Calculated properties

paraelectric barium aluminum oxide by r²SCAN0 → computed energy gap 6.7 eV; vs experiment: BaAl2O4 (P63): optical gap = 6.5 eV (roughly, at 10 K, by ultraviolet excitation spectroscopy, on a powder)
Nb5Ge (space group Cmmm) by BEEF-vdW → mean atomic volume 18 A^3/atom
WYC2 (space group Pnma), partner: Ag(111), face: (0 0 1) by a learned potential, on a structure that it relaxed and DFT didn't → W_ad on Ag(111) (MLIP energies and geometry, not DFT-relaxed) 2.06 J/m^2, MLIP wetting ratio with Ag(111) (MLIP-relaxed structure, no DFT relaxation) 0.84, interfacial energy γ_int against Ag(111) computed and optimized with a machine learning interatomic potential without DFT optimization 1.46 J/m^2
LiGe (space group I41/a) by r²SCAN+rVV10 → formation enthalpy -0.3 eV/atom
Co4Mn3Ge (space group I4/mmm), (116) face by RPBE → γ_surf 2.0 J/m^2
NiWO4 (nickel tungsten oxide) (space group P21/c), (010) face by r²SCAN+U+rVV10 → γ_surf 0.9 J/m^2
Rh5AgZn6 (space group Immm) by DFT-r2SCAN → mean formation energy of a set of vacancies 1.31 eV
BiGa2Sb (space group I-42d) by r²SCAN+rVV10 → degree of elongation of the equilibrium particle shape 1.01, equilibrium morphology flatness 1, mean surface energy of the equilibrium morphology 0.62 J/m^2, formation energy at a particle size of 5 nm 0.047 eV/atom, Wadell sphericity of the Wulff polyhedron 0.96, proportion of the equilibrium crystal habit covered by {001} faces 0.0 %
SnCs2S3 (space group C2/m) by r²SCAN+rVV10 → density 3.73 g cm⁻³, formation energy with respect to competing phases -28 meV per atom, cohesive energy (E_coh) 3.54 eV/atom
rocksalt yttrium(III) nitride (space group Fm-3m) by DFT-r2SCAN → computed minimum vertical gap between the valence and conduction bands 0.98 eV; vs experiment: smallest direct gap = 1.45 eV (powder, optical absorption edge)
TaBa3NaO6 (space group R-3c) by an estimate of Ce³⁺'s light (r²SCAN+U ΔSCF and a learned potential's force constants) → estimated Stokes shift of the Ce³⁺ emission 0.37 eV, estimated bandwidth of each component of the Ce³⁺ emission doublet at 300 K 244 meV
SnVO4 (space group P-1), neutral V vacancy, V-rich by r²SCAN+U → energy of formation 8.2 eV
Zr3GeO8 (space group I-42m) by DFT-HSE06 → computed minimum vertical gap between the valence and conduction bands 5.95 eV
ZrGeTe (space group P4/nmm) by DFT (LDA) → mean surface energy of the equilibrium morphology 0.69 J/m^2, Wulff area ratio A_{hkl}/A_total for the dominant form 59 %, equilibrium morphology flatness 3.2, degree of elongation of the equilibrium particle shape 1, Wadell sphericity of the Wulff polyhedron 0.74, formation energy at a particle size of 5 nm -0.742 eV/atom
ZnSmCsTe3 (space group Cmcm) by r²SCAN+rVV10 → bulk modulus B 22 GPa
ZnRh5Sc2B2 (space group P4/mbm) by DFT-r2SCAN → proportion of the equilibrium crystal habit covered by {001} faces 0.6 %
Ga5Mn2Hf (space group I4/mmm) by DFT-r2SCAN (remark: the magnetic order is undecided) → total magnetic moment per atom 0.8 μB/atom
HoPr2Si2 (space group P4/mbm) by DFT-r2SCAN (remark: 4f moments left out; the magnetic order is undecided) → maximum atomic magnetic moment μ_max 0.08 μB, magnetization 0.04 T, magnitude of the spin polarization at the Fermi level 2 %, FM stabilisation energy against the most favourable competing order 1 meV per magnetic atom
Zr4InN3 (space group P63/mmc), P_{i} by DFT-PBEsol → interstitial phosphorus binding energy -2.20 eV, ΔV_rel(P_i) 14.8 Å^3, P-induced change in net cell magnetic moment (one atom added) 0.00 μB
GaCdRh2 (space group P4/mmm) by DFT-r2SCAN → bulk modulus B 178 GPa
HgAsO3 (space group P-31m) by DFT-r2SCAN → mean atomic volume 16 A^3/atom
C6H7NBrCl (space group Pca21) by DFT-HSE06 → computed energy gap 5.0 eV
SnGa2MgN4 (space group Pmn21) by r²SCAN+rVV10 → formation enthalpy -0.6 eV/atom
CsNa5As2 (space group P3m1) by r²SCAN+rVV10 → total magnetic moment per atom 0.0 μB/atom
In2Cd5Se8 (space group I-4m2), V_{Cd}× by r²SCAN+rVV10 → net moment change per monovacancy (ΔM_vac) 0.00 μB
Sn5Zn2Hg3Cu10S20 (space group C2), Ni_{Cu} by r²SCAN, against HSE06's band edges → depth of the donor charge transition level from the CBM 0.19 eV, min(E_T − E_V, E_C − E_T) for the deepest defect level 0.19 eV, classical capture barrier 1.32 eV, acceptor PL peak energy 0.60 eV
Pt2DySi2 (space group P4/nmm) by DFT-r2SCAN → shear modulus μ 41 GPa, Young's modulus 114 GPa
AgK2As (space group Cmcm) by DFT-HSE06 → computed minimum vertical gap between the valence and conduction bands 1.97 eV, computed band gap in the presence of spin-orbit coupling 1.81 eV
Sn4Cd4Ca3 (space group Immm) by r²SCAN+rVV10 → total magnetic moment per atom 0.0 μB/atom
Ga3K2 (space group I4/mmm) by r²SCAN+rVV10 → mean atomic volume 27 A^3/atom
Cu3Au-type Cu3Pt, (111) face, slab: large by RPBE → F adsorption energy (RPBE) 0.045 eV
AgNa3Se2 (space group Ibam) by DFT-r2SCAN → formation enthalpy -1.0 eV/atom